- ordered BiSbS1.5Se1.5 (R3m), at 3 GPa: optB88-vdW calculated smallest valence-to-conduction band gap at the same k-point 0.211 eV
- WSSe, sheet, +1.5% biaxial strain in its plane: GGA-PBEsol calculated smallest valence-to-conduction band gap at the same k-point 1.634 eV
- InAlS3 (R3c), +4.5% shear strain between [11-20] and [0001]: HSE06@PBE calculated smallest valence-to-conduction band gap at the same k-point 2.436 eV
- ordered Ge0.25Si0.75 (P3m1), -3% biaxial strain in the (0001) plane: LDA (remark: doubtful: the gap is so narrow that the bands may be crossed or inverted) calculated smallest valence-to-conduction band gap at the same k-point 1.010 eV
- ordered Sn0.5Si0.5O2 (Cmmm): GGA-PBE calculated smallest valence-to-conduction band gap at the same k-point 1.786 eV
- B2NP (P3m1): PBE0 calculated smallest valence-to-conduction band gap at the same k-point 2.534 eV
- hexagonal gallium(III) nitride: LDA calculated smallest valence-to-conduction band gap at the same k-point 1.956 eV; vs experimental value: band gap 3.4 eV (bulk)
- ordered Hf0.5Zr0.5O2 (Pc): HSE06@PBE calculated smallest valence-to-conduction band gap at the same k-point 5.753 eV
- ordered Ba0.5Ca0.5HfO3 (Pmm2), at 4 GPa: PBE0 calculated smallest valence-to-conduction band gap at the same k-point 6.150 eV
- Li2HOI (Pnma), +5.4% shear strain between [100] and [010]: PBE0@PBE calculated smallest valence-to-conduction band gap at the same k-point 6.108 eV
- α-germanium monoselenide (Pnma): HSE06@PBE calculated smallest valence-to-conduction band gap at the same k-point 1.417 eV; vs experimental value: smallest direct gap 1.21 eV (orthorhombic layered, 300 K, photoreflectance)
- beta-mercuric sulfide, on the lattice of CdS: HSE calculated smallest valence-to-conduction band gap at the same k-point 0.302 eV; vs experimental value: HgS (F-43m): optical gap 0.54 eV (film, absorption edge from transmission and reflection)
- ordered W0.5Mo0.5S0.75Se1.25 (P3m1), +1.5% biaxial strain in the (0001) plane: HSE06@PBE calculated smallest valence-to-conduction band gap at the same k-point 1.443 eV
- ordered Mg0.5Zn0.5O (C2/m), +3% uniaxial strain along [010], other dimensions held: PBE0 calculated smallest valence-to-conduction band gap at the same k-point 4.355 eV; vs experimental value: Mg0.5Zn0.5O (alloy, P63mc): band gap 4.5 eV (film)
- ordered ZnSn0.5Ge0.5O3 (R3), +1.5% biaxial strain in the (10-10) plane: GGA-PBE calculated smallest valence-to-conduction band gap at the same k-point 1.159 eV
- CuP2 (copper diphosphide) (P21/c), +1% biaxial strain in the (010) plane: GLLB-SC calculated smallest valence-to-conduction band gap at the same k-point 1.562 eV
- orthorhombic magnesium silicon nitride, +2.4% uniaxial strain along [010], other dimensions held: HSE03 calculated smallest valence-to-conduction band gap at the same k-point 5.455 eV; vs experimental value: MgSiN2 (Pna21): smallest direct gap 6.35 eV (film, optical transmittance)
- magnesium cadmium zinc oxide (MgCdZnO3) (Imm2): GGA-PBE calculated smallest valence-to-conduction band gap at the same k-point 0.763 eV
- ZrGeO4 (zirconium germanate) (P-421m): HSEsol calculated smallest valence-to-conduction band gap at the same k-point 4.253 eV
- gallium aluminum phosphide (GaAl2P3) (P3m1): GW (G₀W₀@PBE) calculated smallest valence-to-conduction band gap at the same k-point 2.897 eV
- Ge3O6S (Cmcm), at 4 GPa: LDA calculated smallest valence-to-conduction band gap at the same k-point 2.669 eV
- Suzuki-type Li6MgBr8 (Fm-3m): HSE06@PBE calculated smallest valence-to-conduction band gap at the same k-point 5.983 eV
- ordered GeZr0.5Ti0.5O3 (Pmm2), at 3 GPa: rSCAN calculated smallest valence-to-conduction band gap at the same k-point 2.394 eV
- AuBrIK (R3m), at 1.5 GPa: HSEsol calculated smallest valence-to-conduction band gap at the same k-point 1.174 eV
- AgCu3O2 (Cmce), +2% biaxial strain in the (001) plane: r2SCAN+D3(BJ) calculated smallest valence-to-conduction band gap at the same k-point 0.762 eV
- Cd3S2Se (P3m1), +1.5% biaxial strain in the (0001) plane: r2SCAN+rVV10 calculated smallest valence-to-conduction band gap at the same k-point 1.083 eV
- strontium aluminum zirconium oxide (SrAl2ZrO6) (P4/mmm), at 4 GPa: GGA-PBE calculated smallest valence-to-conduction band gap at the same k-point 2.377 eV
- Be2ClGaN2 (P-6m2): HSE06@PBE calculated smallest valence-to-conduction band gap at the same k-point 2.419 eV
- ordered MoSe0.5Te1.5 (P3m1): GW (G₀W₀@PBE) calculated smallest valence-to-conduction band gap at the same k-point 1.103 eV
- lithium hafnium oxide (Li8HfO6) (R-3), -1.5% biaxial strain in the (0001) plane: HSEsol calculated smallest valence-to-conduction band gap at the same k-point 7.416 eV
- ordered Ta0.75Nb0.25NO (Cm): HSE06@PBE calculated smallest valence-to-conduction band gap at the same k-point 3.627 eV
- HfSiO4 (Cmmm), -1.2% biaxial strain in the (001) plane: GGA-PBE calculated smallest valence-to-conduction band gap at the same k-point 1.982 eV